[r2SCAN+D3(BJ)] HfZrSn₂S₈ (space group P2/m, monoclinic), neutral copper interstitial (Cuᵢ), 24-atom host supercell (remark: doubtful): net spin moment of the cell = 0.398 μB, largest spin moment on one atom = 0.045 μB
[r2SCAN+D4] CdZn₂S₃ (11-20) (space group R3m, rhombohedral), slab thickness = 5.8 Å: ionization energy = 6.32 eV
[DFT (LDA)] Mn₃Ge (space group P6₃/mmc, hexagonal): density of states within about 0.4 eV of the Fermi level = 1.290 states/eV per atom, spin polarisation near the Fermi level = 40.90 %, largest spin moment on one atom = 1.254 μB; vs expt.: ordered moment 2.5 μB (for Mn, roughly, at 100 K, by neutron diffraction, on a powder)
[DFT-r2SCAN] MgCd5S6 (space group R3), neutral Cd interstitial, 24-atom cell: calculated widest gap near the Fermi level = 1.257 eV, calculated gap between filled and empty levels = 1.257 eV
[DFT-HSE06] Sn₅BiSe₆ (010) (space group C2/m, monoclinic), slab thickness = 12.4 Å (remark: doubtful: it includes the strain energy of another functional's geometry): surface energy = 0.18 J/m2
[r2SCAN+SOC] Ti₂Mo₂Rh (110) (space group I4/mmm, tetragonal), slab thickness = 6.6 Å: density of states within about 0.2 eV of the Fermi level = 1.078 states/eV per atom
[DFT-PBEsol] Pd₉Al₂Bi (space group P4/mmm, tetragonal), palladium-site nickel (Ni_Pd) (site 1 of 4), 1/36 substitution: substitution energy = 0.60 eV
[rev-vdW-DF2] Sb2AsS2 (space group C2/m), Al substituting for As, 1 in 6 (remark: doubtful: it includes the strain energy of another functional's geometry): substitution energy = 0.52 eV
[vdW-DF-C09] VWAl (11-20) (space group P3m1, trigonal), slab thickness = 4.3 Å (remark: doubtful: it includes the strain energy of another functional's geometry): surface energy = 2.98 J/m2
[HISS] ordered Sn₀.₀₆₂₅Si₀.₉₃₇₅ (space group Pmm2, orthorhombic): calculated widest gap near the Fermi level = 1.092 eV, calculated gap between filled and empty levels = 1.092 eV
[vdW-DF3-opt1] MgB (11-20) (space group R-3m, rhombohedral), slab thickness = 4.7 Å (remark: doubtful: it includes the strain energy of another functional's geometry): surface energy = 1.68 J/m2
[PET-MAD-S 1.6 (machine-learned potential)] Ba₂RhPdGa (space group P4/nmm, tetragonal): shear modulus (Hill average) = 18.26 GPa, Young's modulus (Hill average) = 46.42 GPa, elastic constant C11 = 73.05 GPa, elastic constant C12 = 27.82 GPa, elastic constant C13 = 15.44 GPa, elastic constant C33 = 50.02 GPa
[PBEsol+DMFT] V₂GaC (space group P6₃/mmc, hexagonal), gallium-site scandium (Sc_Ga), 1/8 substitution: largest lasting moment of a d shell in the paramagnet = 0.197 μB, largest instantaneous moment of a d shell = 1.802 μB
[HSE12s] NbWMoSe₆ (space group Cm, monoclinic), selenium-site arsenic (As_Se) (site 3 of 6), 1/18 substitution: density of states within about 0.4 eV of the Fermi level = 0.298 states/eV per atom
[DFT-r2SCAN] YLuNb₂O₈ (space group P2, monoclinic), neutral oxygen vacancy defect (Vac_O) (site 4 of 4), 24-atom host supercell: largest shift of a host atom = 0.220 Å
[DFT-r2SCAN] FeCu8 (space group I4/mmm), (001) surface, 3.5 Å film (remark: not the ground state): surface energy = 1.75 J/m2
[r2SCAN+rVV10] CoC₄N₂H₈O₄ (space group C2/m, monoclinic), sheet, 2-layer: cleavage energy = 0.48 J/m2
[DFT-HSE06] velikite (Cu₂HgSnS₄), tin-site gallium (Ga_Sn), 1/4 substitution (remark: doubtful: it includes the strain energy of another functional's geometry): substitution energy = -0.20 eV
[WC] AlGaP2Te4Se4 (space group P1) (remark: doubtful: it relaxed to a cell whose proportions differ from the given one's by over 8%): formation energy = -0.14 eV/atom
[DFT-PBEsol] RhAu₃Cu₄ (space group C2/m, monoclinic) (remark: doubtful: it relaxed to a cell whose proportions differ from the given one's by over 8%; without LO-TO splitting): highest zone-center phonon frequency = 224 cm-1
[HISS] SrMnF6 (space group R-3m): calculated band gap = 6.25 eV
[DFT-HSE06] HfSe (space group I41md), (100) surface, 10.6 Å film: electron affinity = 3.98 eV
[DFT-PBEsol] Sr₄Au₂N (space group I4/mmm, tetragonal), neutral nitrogen vacancy defect (Vac_N), 35-atom supercell, referenced to the pure elements: formation energy = 1.09 eV
[DFT-HSE06] Sc₄ZrO (space group P-1, triclinic), neutral zirconium self-interstitial (Zrᵢ), 36-atom host supercell: density of states within about 0.4 eV of the Fermi level = 0.711 states/eV per atom